Relaxed structures from a DFT study of vanadium (V, which isn't a vacancy) on In's site in InSb (F-43m)

They can include metastable forms and reference structures, such as a clean host or a free molecule. Learned potentials proposed many of the starting structures, and made any amorphous part.

A periodic cell (In26Sb27V, charge -1, net moment 3 μB), relaxed in HSE06:
54
Lattice="9.7811 0 -9.7811 0 9.7811 -9.7811 9.7811 9.7811 0" pbc="T T T"
In 13.027 13.013 -19.528
In 16.326 16.331 -19.527
Sb 18.004 18.009 -18.02
Sb 11.409 11.35 -17.928
Sb 14.671 14.674 -17.942
In 13.055 9.793 -16.287
In 9.815 13.018 -16.311
In 16.301 13.052 -16.301
In 13.049 16.299 -16.296
In 19.52 16.338 -16.333
In 16.334 19.534 -16.336
Sb 11.409 8.141 -14.679
Sb 8.145 11.412 -14.68
Sb 14.671 11.42 -14.672
Sb 11.405 14.675 -14.67
Sb 17.942 14.673 -14.671
Sb 14.672 17.947 -14.671
In 16.291 9.8 -13.052
In 13.032 6.518 -13.032
In 9.782 9.781 -13.05
In 6.526 13.045 -13.035
In 19.525 13.006 -13.02
In 13.045 13.052 -13.04
In 9.821 16.332 -13.017
In 16.296 16.296 -13.045
In 13.008 19.534 -13.008
Sb 11.408 4.863 -11.412
Sb 8.153 8.147 -11.41
Sb 14.676 8.144 -11.414
Sb 17.95 11.32 -11.394
Sb 4.882 11.411 -11.415
Sb 11.409 11.412 -11.41
Sb 8.15 14.69 -11.414
Sb 14.674 14.673 -11.396
Sb 11.328 18.008 -11.336
V 9.797 0.079 -9.768
In 9.782 6.501 -9.78
In 6.514 9.78 -9.778
In 13.05 9.779 -9.781
In 16.325 13.002 -9.815
In 9.781 13.057 -9.781
In 13.011 16.337 -9.816
Sb 8.151 4.863 -8.152
Sb 11.408 8.147 -8.153
Sb 8.153 11.412 -8.152
Sb 4.886 8.142 -8.15
Sb 14.676 11.413 -8.147
Sb 11.41 14.69 -8.148
In 3.256 3.267 -6.523
In 6.531 6.517 -6.527
In 9.781 9.78 -6.509
Sb 4.891 4.893 -4.889
Sb 8.149 8.144 -4.884
Sb 11.415 11.414 -4.883

A periodic cell (In26Sb27V, charge +2), relaxed in HSE06:
54
Lattice="9.7811 0 -9.7811 0 9.7811 -9.7811 9.7811 9.7811 0" pbc="T T T"
Sb 11.231 11.262 -18.127
Sb 17.996 18.031 -17.997
Sb 14.671 14.667 -17.924
In 13.036 9.793 -16.308
Sb 11.416 8.167 -14.666
Sb 14.673 11.45 -14.67
Sb 11.418 14.669 -14.674
Sb 17.928 14.669 -14.667
Sb 14.671 17.918 -14.671
Sb 8.165 11.398 -14.648
In 6.527 6.525 -13.033
In 9.788 9.767 -13.02
In 16.313 9.794 -13.029
In 13.025 13.041 -13.023
Sb 11.407 4.91 -11.409
Sb 8.152 8.146 -11.41
Sb 14.666 8.166 -11.414
Sb 4.92 11.399 -11.4
Sb 11.408 11.405 -11.411
Sb 8.165 14.658 -11.4
Sb 14.673 14.668 -11.415
Sb 11.355 18.033 -11.335
Sb 18.097 11.286 -11.231
In 9.779 6.534 -9.782
In 6.545 9.77 -9.774
In 13.016 9.765 -9.789
In 9.781 13.015 -9.781
V 9.772 19.475 -9.787
In 6.51 3.27 -9.722
In 3.267 6.525 -9.731
Sb 8.154 4.909 -8.153
Sb 11.407 8.143 -8.153
Sb 8.154 11.405 -8.151
Sb 14.638 11.396 -8.163
Sb 11.397 14.654 -8.161
Sb 4.9 8.168 -8.146
In 6.502 0.068 -6.503
In 3.259 3.277 -6.514
In 9.737 3.269 -6.515
In 0.04 6.528 -6.514
In 6.508 6.528 -6.5
In 13.036 6.525 -6.528
In 9.773 9.764 -6.541
In 6.541 13.042 -6.535
Sb 4.889 4.883 -4.891
Sb 8.148 8.165 -4.891
Sb 11.395 11.396 -4.916
In 3.279 0.068 -3.276
In 0.049 3.267 -3.263
In 6.524 3.281 -3.263
In 3.278 6.529 -3.275
In 9.753 6.53 -3.259
In 3.272 3.273 -0.053
In 6.52 6.527 -0.038

A periodic cell (In26Sb27V, charge -2, net moment 4 μB), relaxed in HSE06:
54
Lattice="9.7811 0 -9.7811 0 9.7811 -9.7811 9.7811 9.7811 0" pbc="T T T"
In 13.01 13.014 -19.498
In 16.343 16.327 -19.501
Sb 11.34 11.338 -17.999
Sb 18.039 17.997 -18.029
Sb 14.665 14.674 -17.936
In 16.363 19.515 -16.359
In 13.01 9.841 -16.331
In 9.846 13.017 -16.329
In 16.287 13.049 -16.289
In 13.06 16.303 -16.284
In 19.51 16.323 -16.337
Sb 11.414 8.141 -14.699
Sb 8.155 11.416 -14.694
Sb 14.671 11.398 -14.672
Sb 11.411 14.674 -14.676
Sb 17.93 14.68 -14.669
Sb 14.67 17.98 -14.672
In 9.787 9.774 -13.062
In 13.057 13.049 -13.054
In 16.283 16.307 -13.057
In 13.038 6.533 -13.031
In 16.334 9.841 -13.009
In 6.526 13.029 -13.034
In 19.502 13.026 -13.018
In 9.842 16.325 -13.001
In 12.98 19.516 -12.982
Sb 11.417 4.868 -11.416
Sb 8.151 8.148 -11.41
Sb 14.703 8.143 -11.41
Sb 4.866 11.414 -11.408
Sb 11.415 11.409 -11.415
Sb 17.997 11.355 -11.352
Sb 8.146 14.686 -11.416
Sb 14.675 14.678 -11.407
Sb 11.311 17.999 -11.306
V 9.771 0.038 -9.788
In 9.782 6.495 -9.779
In 6.499 9.774 -9.775
In 13.062 9.775 -9.784
In 16.331 13.02 -9.84
In 9.781 13.055 -9.78
In 13.003 16.325 -9.833
Sb 11.41 8.148 -8.15
Sb 14.696 11.414 -8.155
Sb 8.146 4.867 -8.143
Sb 4.862 8.141 -8.147
Sb 8.146 11.409 -8.148
Sb 11.418 14.68 -8.143
In 6.53 6.533 -6.523
In 9.775 9.775 -6.498
In 13.041 13.026 -6.522
Sb 4.891 4.889 -4.889
Sb 8.151 8.142 -4.858
Sb 11.406 11.416 -4.868

A periodic cell (In26Sb27V, charge +2, net moment 2 μB), relaxed in HSE06:
54
Lattice="9.7811 0 -9.7811 0 9.7811 -9.7811 9.7811 9.7811 0" pbc="T T T"
Sb 11.316 11.327 -18.031
Sb 17.962 17.973 -17.96
Sb 14.664 14.642 -17.941
In 9.775 6.542 -16.303
In 13.015 9.839 -16.329
In 16.31 13.062 -16.304
In 13.046 16.304 -16.297
Sb 11.416 8.15 -14.68
Sb 8.144 11.409 -14.674
Sb 14.67 11.406 -14.673
Sb 11.403 14.644 -14.68
Sb 17.943 14.648 -14.663
Sb 14.672 17.919 -14.67
In 9.774 9.8 -13.05
In 9.782 3.248 -13.015
In 13.043 6.548 -13.041
In 16.323 9.838 -13.017
In 13.038 13.061 -13.035
In 9.799 16.324 -13.034
In 16.3 16.301 -13.044
Sb 11.415 4.889 -11.416
Sb 8.146 8.134 -11.416
Sb 14.679 8.147 -11.413
Sb 4.893 11.413 -11.42
Sb 11.406 11.39 -11.409
Sb 14.678 14.647 -11.4
Sb 8.154 14.669 -11.41
Sb 11.389 17.974 -11.375
Sb 18.014 11.343 -11.322
In 13.013 3.248 -9.779
In 6.543 3.25 -9.774
In 3.263 6.54 -9.782
In 9.779 6.535 -9.782
In 16.304 6.541 -9.768
In 6.514 9.804 -9.788
In 13.047 9.801 -9.773
In 9.782 13.063 -9.779
V 9.77 19.479 -9.792
Sb 8.156 11.39 -8.152
Sb 8.147 4.889 -8.144
Sb 11.414 8.13 -8.147
Sb 4.887 8.151 -8.144
Sb 14.667 11.408 -8.14
Sb 11.41 14.668 -8.149
In 9.787 3.247 -6.55
In 6.52 0.006 -6.521
In 3.258 3.283 -6.517
In 6.523 6.549 -6.515
In 9.789 9.799 -6.511
Sb 4.89 4.894 -4.89
Sb 8.151 8.147 -4.877
Sb 11.419 11.406 -4.888
In 3.264 0.006 -3.258
In 6.525 3.288 -3.261

A periodic cell (In26Sb27V, net moment 2 μB), relaxed in DD-RSH-CAM:
54
Lattice="9.7811 0 -9.7811 0 9.7811 -9.7811 9.7811 9.7811 0" pbc="T T T"
In 13.003 13.02 -19.54
Sb 11.301 11.329 -18.044
Sb 14.657 14.657 -17.939
Sb 17.909 17.936 -17.91
In 9.775 6.53 -16.285
In 13.003 9.853 -16.341
In 9.807 13.021 -16.342
In 16.3 13.045 -16.3
Sb 11.424 8.17 -14.685
Sb 8.166 11.427 -14.667
Sb 14.669 11.412 -14.674
Sb 11.405 14.657 -14.686
Sb 17.936 14.659 -14.659
Sb 14.67 17.924 -14.672
In 9.76 3.246 -13.004
In 6.526 6.518 -13.034
In 13.045 6.542 -13.042
In 9.785 9.776 -13.042
In 16.336 9.854 -13.006
In 13.043 13.045 -13.043
Sb 11.418 4.892 -11.417
Sb 8.155 8.149 -11.408
Sb 14.685 8.17 -11.422
Sb 4.899 11.427 -11.396
Sb 11.411 11.412 -11.412
Sb 8.159 14.687 -11.405
Sb 14.683 14.659 -11.405
Sb 11.438 17.936 -11.428
Sb 18.031 11.341 -11.309
In 6.555 3.245 -9.797
In 3.277 6.529 -9.779
In 9.781 6.51 -9.78
In 16.288 6.527 -9.774
In 6.522 9.776 -9.776
In 13.042 9.775 -9.783
In 9.783 13.043 -9.779
V 9.77 19.393 -9.791
Sb 11.407 8.149 -8.153
Sb 14.664 11.424 -8.164
Sb 11.406 14.685 -8.153
Sb 8.145 4.892 -8.142
Sb 4.881 8.17 -8.135
Sb 8.151 11.412 -8.148
In 6.508 0.049 -6.505
In 3.258 3.278 -6.52
In 6.523 6.542 -6.513
In 13.036 6.516 -6.527
In 9.779 9.775 -6.517
Sb 4.892 4.899 -4.888
Sb 8.142 8.17 -4.872
Sb 11.397 11.425 -4.893
In 3.277 0.049 -3.271
In 6.528 3.279 -3.255
In 9.794 6.528 -3.272

A periodic cell (In26Sb27V, charge -1, net moment 3 μB), relaxed in DD-RSH-CAM:
54
Lattice="9.7811 0 -9.7811 0 9.7811 -9.7811 9.7811 9.7811 0" pbc="T T T"
In 13.032 13.018 -19.531
In 16.322 16.326 -19.525
Sb 17.988 17.994 -18.006
Sb 11.425 11.37 -17.914
Sb 14.67 14.674 -17.94
In 13.06 9.789 -16.282
In 9.813 13.023 -16.306
In 16.304 13.053 -16.302
In 13.049 16.301 -16.296
In 19.517 16.333 -16.33
In 16.33 19.53 -16.333
Sb 11.408 8.139 -14.679
Sb 8.143 11.411 -14.68
Sb 14.671 11.425 -14.672
Sb 11.407 14.676 -14.671
Sb 17.941 14.674 -14.67
Sb 14.672 17.945 -14.671
In 9.782 9.781 -13.05
In 16.287 9.798 -13.055
In 13.032 6.517 -13.032
In 6.526 13.045 -13.035
In 19.524 13.009 -13.024
In 13.043 13.053 -13.037
In 9.823 16.327 -13.02
In 16.296 16.298 -13.045
In 13.012 19.53 -13.012
Sb 11.408 4.863 -11.413
Sb 8.153 8.147 -11.409
Sb 14.675 8.142 -11.414
Sb 17.937 11.338 -11.406
Sb 4.882 11.41 -11.417
Sb 11.408 11.412 -11.409
Sb 8.149 14.69 -11.415
Sb 14.675 14.673 -11.397
Sb 11.343 17.993 -11.351
V 9.799 0.082 -9.765
In 9.782 6.501 -9.78
In 6.513 9.78 -9.779
In 13.051 9.78 -9.781
In 16.32 13.006 -9.815
In 9.782 13.058 -9.78
In 13.014 16.331 -9.819
Sb 8.15 4.863 -8.153
Sb 4.886 8.14 -8.151
Sb 11.407 8.148 -8.153
Sb 8.154 11.411 -8.152
Sb 14.677 11.413 -8.145
Sb 11.411 14.691 -8.148
In 3.256 3.267 -6.524
In 6.531 6.516 -6.528
In 9.782 9.781 -6.508
Sb 4.891 4.893 -4.889
Sb 8.149 8.142 -4.884
Sb 11.417 11.414 -4.882

A periodic cell (In26Sb27V, charge +2), relaxed in DD-RSH-CAM with forces of up to 0.18 eV/Å left:
54
Lattice="9.7811 0 -9.7811 0 9.7811 -9.7811 9.7811 9.7811 0" pbc="T T T"
In 13.001 13.014 -19.543
In 16.311 16.334 -19.527
Sb 11.307 11.28 -18.051
Sb 14.657 14.642 -17.939
Sb 17.944 18.007 -17.946
In 13.01 9.826 -16.335
In 9.807 13.006 -16.347
In 16.3 13.057 -16.297
In 19.532 16.337 -16.311
Sb 11.411 8.143 -14.681
Sb 8.15 11.416 -14.671
Sb 14.668 11.389 -14.673
Sb 11.399 14.64 -14.684
Sb 17.939 14.648 -14.66
Sb 14.669 17.92 -14.668
In 9.779 9.799 -13.051
In 9.768 3.241 -13.007
In 6.519 6.526 -13.038
In 13.043 6.544 -13.04
In 16.327 9.828 -13.012
In 13.043 13.057 -13.042
In 9.814 16.334 -13.029
Sb 11.416 4.876 -11.413
Sb 8.15 8.139 -11.412
Sb 14.682 8.142 -11.408
Sb 4.899 11.422 -11.414
Sb 11.408 11.398 -11.408
Sb 14.681 14.643 -11.397
Sb 8.156 14.688 -11.406
Sb 11.407 18.003 -11.392
Sb 18.029 11.309 -11.314
In 6.556 3.238 -9.785
In 9.78 6.527 -9.781
In 3.256 6.551 -9.796
In 6.514 9.801 -9.784
In 13.05 9.8 -9.776
In 9.782 13.068 -9.78
V 9.768 19.457 -9.804
Sb 11.41 8.137 -8.15
Sb 8.154 11.4 -8.152
Sb 11.405 14.686 -8.151
Sb 8.153 4.876 -8.142
Sb 4.888 8.144 -8.146
Sb 14.666 11.415 -8.143
In 6.509 0.024 -6.507
In 3.252 3.295 -6.528
In 6.526 6.541 -6.513
In 13.04 6.528 -6.518
In 9.785 9.8 -6.51
Sb 4.89 4.889 -4.889
Sb 8.154 8.145 -4.876
Sb 11.414 11.418 -4.892
In 3.275 0.033 -3.269
In 6.535 3.299 -3.254

A periodic cell (In26Sb27V, charge -2, net moment 2 μB), relaxed in DD-RSH-CAM with forces of up to 0.17 eV/Å left:
54
Lattice="9.7811 0 -9.7811 0 9.7811 -9.7811 9.7811 9.7811 0" pbc="T T T"
In 13.013 13.005 -19.505
In 16.342 16.323 -19.495
Sb 11.388 11.346 -17.954
Sb 18 17.986 -17.979
Sb 14.661 14.669 -17.945
In 13.031 9.81 -16.311
In 9.84 13.007 -16.328
In 16.285 13.046 -16.3
In 13.049 16.291 -16.294
In 19.512 16.32 -16.33
In 16.339 19.517 -16.334
Sb 11.414 8.137 -14.686
Sb 8.149 11.418 -14.689
Sb 14.667 11.405 -14.676
Sb 11.401 14.67 -14.679
Sb 17.935 14.675 -14.674
Sb 14.667 17.956 -14.675
In 9.784 9.78 -13.059
In 13.044 13.046 -13.056
In 16.29 16.302 -13.052
In 13.043 6.528 -13.026
In 16.305 9.81 -13.038
In 6.533 13.042 -13.029
In 19.515 13.031 -13.028
In 9.849 16.325 -12.999
In 13.007 19.518 -13.005
Sb 11.418 4.867 -11.409
Sb 14.702 8.141 -11.4
Sb 8.153 8.152 -11.409
Sb 4.873 11.418 -11.414
Sb 11.415 11.409 -11.412
Sb 17.926 11.396 -11.42
Sb 8.154 14.699 -11.409
Sb 14.669 14.675 -11.405
Sb 11.364 17.991 -11.339
V 9.752 0.079 -9.803
In 9.782 6.501 -9.779
In 6.501 9.78 -9.778
In 13.06 9.778 -9.783
In 16.317 13.028 -9.828
In 9.779 13.052 -9.783
In 13.012 16.321 -9.83
Sb 8.153 4.866 -8.143
Sb 4.877 8.137 -8.146
Sb 11.412 8.153 -8.149
Sb 8.149 11.409 -8.148
Sb 14.694 11.416 -8.147
Sb 11.415 14.687 -8.147
In 6.536 6.528 -6.518
In 9.777 9.779 -6.501
In 13.037 13.035 -6.525
Sb 4.893 4.892 -4.887
Sb 8.162 8.14 -4.859
Sb 11.414 11.417 -4.869

A periodic cell (In26Sb27V, charge +2, net moment 2 μB), relaxed in DD-RSH-CAM:
54
Lattice="9.7811 0 -9.7811 0 9.7811 -9.7811 9.7811 9.7811 0" pbc="T T T"
Sb 11.32 11.331 -18.027
Sb 17.954 17.968 -17.952
Sb 14.664 14.642 -17.94
In 9.774 6.541 -16.301
In 13.016 9.841 -16.328
In 16.31 13.061 -16.304
In 13.045 16.304 -16.297
Sb 11.417 8.151 -14.681
Sb 8.144 11.411 -14.674
Sb 14.67 11.408 -14.673
Sb 11.404 14.644 -14.68
Sb 17.942 14.648 -14.663
Sb 14.672 17.918 -14.671
In 9.774 9.799 -13.051
In 9.78 3.249 -13.015
In 13.043 6.548 -13.041
In 16.322 9.841 -13.018
In 13.037 13.06 -13.035
In 9.801 16.323 -13.036
In 16.3 16.3 -13.043
Sb 11.416 4.888 -11.416
Sb 8.145 8.134 -11.416
Sb 14.681 8.148 -11.414
Sb 4.893 11.414 -11.419
Sb 11.406 11.39 -11.409
Sb 14.677 14.647 -11.401
Sb 8.154 14.67 -11.41
Sb 11.397 17.969 -11.382
Sb 18.009 11.348 -11.327
In 13.013 3.249 -9.776
In 6.543 3.251 -9.776
In 3.265 6.539 -9.783
In 9.779 6.534 -9.782
In 16.302 6.54 -9.766
In 6.513 9.803 -9.788
In 13.047 9.8 -9.773
In 9.782 13.062 -9.779
V 9.769 19.474 -9.793
Sb 8.156 11.39 -8.153
Sb 8.147 4.889 -8.143
Sb 11.414 8.13 -8.147
Sb 4.886 8.152 -8.142
Sb 14.667 11.409 -8.141
Sb 11.41 14.669 -8.149
In 6.517 0.007 -6.518
In 9.789 3.247 -6.55
In 3.258 3.283 -6.517
In 6.523 6.55 -6.515
In 9.788 9.797 -6.51
Sb 4.89 4.894 -4.89
Sb 8.15 8.148 -4.875
Sb 11.418 11.407 -4.888
In 3.267 0.007 -3.26
In 6.525 3.288 -3.261
